* Na₃MoCl₆ (sodium hexachloromolybdate(III)) (space group P3̄1c, no. 163): r2SCAN+rVV10 heat of formation -1.79 eV/atom
* V₂ScK₃O₈ (space group P3̄m1, no. 164): r2SCAN+rVV10 heat of formation -2.82 eV/atom
* EuOS (space group Cmce, no. 64): r2SCAN heat of formation -2.39 eV/atom
* Mn₄KAsSe₃ (space group Amm2, no. 38): HSE06 heat of formation -0.96 eV/atom
* BaTe (barium telluride) (space group Pm3̄m, no. 221): HSEsol heat of formation -1.91 eV/atom; vs experiment: BaTe (NaCl type (B1), Fm-3m): formation enthalpy -266 kJ/mol (298 K)
* Be₄SrO₅ (space group C2, no. 5): r2SCANh heat of formation -2.98 eV/atom
* GaTl₂NaF₆ (space group Fm3̄m, no. 225): r2SCAN+rVV10 heat of formation -2.65 eV/atom
* K2SrY2Se5 (space group P2/m): r2SCAN+rVV10 heat of formation -2.08 eV/atom
* Fe₃KS₆ (space group I4/mcm, no. 140): r2SCAN heat of formation -0.56 eV/atom
* GeAs (germanium arsenide) (space group I4mm, no. 107): r2SCAN+rVV10 heat of formation 0.06 eV/atom
* IrK₂O₃ (space group Immm, no. 71): r2SCAN heat of formation -1.30 eV/atom
* Co₄RbO₈ (space group I4/m, no. 87): r2SCAN heat of formation -1.33 eV/atom
* Be₄SiN₄ (space group Pmma, no. 51): PBE heat of formation -1.08 eV/atom
* NbW2Ni3B3 (space group Amm2): PBE heat of formation -0.37 eV/atom
* ZrH3 (space group P63/mmc): r2SCAN heat of formation -0.23 eV/atom
* NaCo3O6 (space group C2/m): r2SCAN heat of formation -1.35 eV/atom
* ZrMnCl₆ (space group R3̄, no. 148): r2SCAN+U heat of formation -1.86 eV/atom
* ZrAl₂Te₆ (space group Pm, no. 6): r2SCAN+D4 heat of formation -0.55 eV/atom
* WVC₂ (space group P6̄m2, no. 187): r2SCAN heat of formation -0.36 eV/atom
* RhIrIn2 (space group Fm-3m): r2SCAN heat of formation -0.33 eV/atom
* Sr3Fe2W2O12 (space group R3): r2SCAN+U heat of formation -2.53 eV/atom
* U2Ni21B6 (space group Fm-3m): r2SCAN heat of formation -0.30 eV/atom
* LiNbO3-type manganese titanate: PBE+U heat of formation -2.86 eV/atom; vs experiment: MnTiO3 (R-3): formation enthalpy -1355.6 kJ/mol (298 K)
* WMnZnBr₇ (space group C2/m, no. 12): r2SCAN+U+rVV10 heat of formation -0.90 eV/atom
* NiNa₃O₃ (space group Pc, no. 7): r2SCAN heat of formation -1.36 eV/atom
* GaIrTiMg (space group F4̄3m, no. 216): r2SCAN heat of formation -0.64 eV/atom
* Sr₂GeO₄ (strontium orthogermanate) (space group P2₁/c, no. 14): r2SCAN heat of formation -2.75 eV/atom
* Rh₅Si₃ (space group Pbam, no. 55): r2SCAN heat of formation -0.78 eV/atom
* Ag2Ba3O5Br (space group P4/mmm): r2SCAN+rVV10 heat of formation -1.78 eV/atom
* Gd₂SBr₂ (space group R3̄m, no. 166): r2SCAN+rVV10 heat of formation -2.12 eV/atom
* LaRh4B4 (space group P42/n): PBE heat of formation -0.59 eV/atom
* MnAl6 (space group Cmcm): r2SCAN heat of formation -0.12 eV/atom; vs experiment: formation enthalpy -86.65 kJ/mol